α-GeTe, (11-20) surface plane, 12.5 Å thin film; LDA; computed minimum direct band gap: 0.671 eV
CuPt-ordered InGaAs2 (R3m), (11-20) surface, 8.3 Å film; PBEsol; computed minimum direct band gap: 1.019 eV [measured: Ga0.5In0.5As (alloy, F-43m): band gap 0.72 eV (polycrystal, 300 K, direct, n = 5e16 to 2.5e18 cm-3, photoconductivity)]
Cd2MgSe3 (I-4m2), (100) surface, 8.6 Å film; HSE06@PBE; computed minimum direct band gap: 2.568 eV
MgZnTe2 (P3m1), (11-20) surface, 8.8 Å film; HSE06@PBE; computed minimum direct band gap: 3.066 eV
BaSrF2Cl2 (Imma), (110) surface plane, 4.3 Å thin film; PBE+D4; computed minimum direct band gap: 5.595 eV
greenockite (CdS), (11-20) surface plane, 8.4 Å thin film; HSE06@PBE; computed minimum direct band gap: 2.688 eV [measured: bulk CdS (P63mc): band gap 2.42 eV (bulk)]
Bi2Te3 (R-3m); HSEsol; computed minimum direct band gap: 0.498 eV [measured: smallest direct gap 0.18 eV]
PbHgTe2 (R3m), 2D sheet, 1 layer thick; HSE06@PBE; computed minimum direct band gap: 1.109 eV
GaAl4P5 (Imm2), (100) surface plane, 5.8 Å thin film; HSE06@PBE; computed minimum direct band gap: 1.279 eV
RbBSe3 (P21/c); revPBE+D3(BJ); computed minimum direct band gap: 1.685 eV
YLuO3 (P3m1); HSE06@PBE; computed minimum direct band gap: 6.274 eV
InAlSb2 (R3m); LDA; computed minimum direct band gap: 0.472 eV
Sn (P63/mmc), (0001) surface, 7.7 Å film, hydrogen-capped; LDA; computed minimum direct band gap: 0.393 eV [measured: bulk Sn (α, Fd-3m): band gap 0.0 eV (300 K)]
GeBi2Te4 (R-3m), sheet, 2 layers; PW91; computed minimum direct band gap: 0.647 eV [measured: bulk GeBi2Te4 (R-3m): band gap 0.18 eV]
SnGeO4 (P21/c); HSE06@PBE; computed minimum direct band gap: 2.438 eV
CsCl, (001)-cut slab, approximately 11 Å thick, with Rb on the outermost Cs sites; PBEsol; computed minimum direct band gap: 4.439 eV
MgZnO2 (C2/m), (010) surface plane, 4.6 Å thin film; HSE06@PBE (remark: doubtful: the step to a band edge, which was taken from another method's bands, may not hold here); computed minimum direct band gap: 1.831 eV [measured: MgZnO2 (alloy, P63mc): band gap 4.5 eV (film)]
Hg2ZnS2Se (P3m1); HSE06+D4; computed minimum direct band gap: 0.430 eV
K2Sb2HfS6 (P-3), (10-10) surface, 17.6 Å film; B3LYP+D3(BJ); computed minimum direct band gap: 2.702 eV
Cu2O (Pn-3m); PBE0+D3(BJ); computed minimum direct band gap: 2.850 eV [measured: band gap 2.2 eV (direct)]
tetragonal SrHfO3 (I4/mcm); PBEsol; computed minimum direct band gap: 4.005 eV [measured: SrHfO3 (Pnma): band gap 6.1 eV (film, spectroscopic ellipsometry)]
rock salt MgS (Fm-3m), (001) surface plane, 5.2 Å thin film; RPBE+D3; computed minimum direct band gap: 3.479 eV
Al2NP (R3m), (11-20) surface plane, 6.9 Å thin film; rSCAN; computed minimum direct band gap: 1.748 eV
In2Al3AsSb4 (R3m), (11-20) surface plane, 8.9 Å thin film; PBE+D3(BJ); computed minimum direct band gap: 1.169 eV
rutile GeO2 (P42/mnm), (110) surface, 9.4 Å film; HSE06@PBE; computed minimum direct band gap: 3.060 eV [measured: bulk GeO2 (rutile, P42/mnm): band gap 4.68 eV (10 K, optical absorption)]
chalcopyrite CuInS2, (110) surface plane, 9.9 Å thin film; HSE06; computed minimum direct band gap: 1.608 eV [measured: bulk CuInS2 (chalcopyrite, I-42d): band gap 1.53 eV]
GaBP2 (P3m1), (11-20) surface plane, 7.1 Å thin film; HSE06@PBE; computed minimum direct band gap: 1.934 eV
YInScAlN4 (Cm); HSEsol; computed minimum direct band gap: 2.963 eV
tetragonal HfO2, (100) surface plane, 3.6 Å thin film; HSE03; computed minimum direct band gap: 5.253 eV [measured: bulk HfO2 (phase not stated): smallest direct gap 5.9 eV]
rock-salt MgSe (Fm-3m), (001) surface, 16.3 Å film; HSE06@PBE; computed minimum direct band gap: 3.013 eV [measured: bulk MgSe (zinc blende, F-43m): band gap 4.05 eV (300 K)]
wolframite InTaO4; BLYP; computed minimum direct band gap: 3.789 eV
TiO2 (P3121); WC; computed minimum direct band gap: 3.504 eV [measured: TiO2 (anatase, I41/amd): smallest direct gap 3.98 eV (experiment quoted from earlier work)]